crystal, symmetry, case, theory, remark, result, experimental value
Mg6GaSn, Amm2, -, DFT (PBEsol), -, average volume per atom 21.6 A^3/atom, -
B3As2Sb, P3m1, -2.25% (10-10) biaxial strain, evGW0@r²SCAN, -, calculated min. direct gap 2.272 eV, -
Ca3AlN3, P4/mmm, +2% uniaxial strain along [001], DFT (PBEsol), -, average volume per atom 15.9 A^3/atom, -
Mg3La, Fm-3m, -, DFT (PBEsol), -, longitudinal sound speed in the polycrystalline material 4.721 km s⁻¹; transverse acoustic velocity vT in polycrystalline form 2.834 km s⁻¹; Debye temperature from elastic constants 316.8 K, -
NbPt, Pmma, -, MS-B86bl, doubtful: it includes the strain energy of another functional's geometry, enthalpy of formation -0.71 eV atom⁻¹, -
cadmium bromide, P3m1, -, PET-OMAD-S+D3(BJ) (machine-learned potential), without LO-TO splitting, highest Γ-point phonon frequency 185 cm-1, -
MgY3C, Pm-3m, -, DFT (PBEsol), without LO-TO splitting, highest Γ-point phonon frequency 246 cm-1, -
SO2, Pmc21, -, HSE06+D3, -, average volume per atom 14.3 A^3/atom, "SO2 (Aea2): volume 18.45 Å³/atom (143 K, diffraction)"
Al2SiSe, I-42d, -, revTPSS, doubtful: it includes the strain energy of another functional's geometry, enthalpy of formation -0.26 eV atom⁻¹, -
ZnY3N, Pmmm, cell parameters taken from MgY3N, r2SCAN meta-GGA, -, softest optical mode frequency at q = 0 (negative if unstable) 59.84 cm-1, -
BaSrGa2Sn2, P4mm, -, r2SCAN meta-GGA, -, phonon-induced electrical resistivity parallel to the basal plane at 300 K 42.95 uOhm cm; phonon contribution to the c-axis resistivity at 300 K 305.0 uOhm cm; λep 0.916; conduction-electron mean free path at 300 K 3.395 nm, -
Ca2Sn3O8, C2/m, +1% [010] uniaxial strain, r2SCAN meta-GGA, -, "strain energy 0.774 meV/atom; uniaxial stress (+ tensile, − compressive) 1.779 GPa", -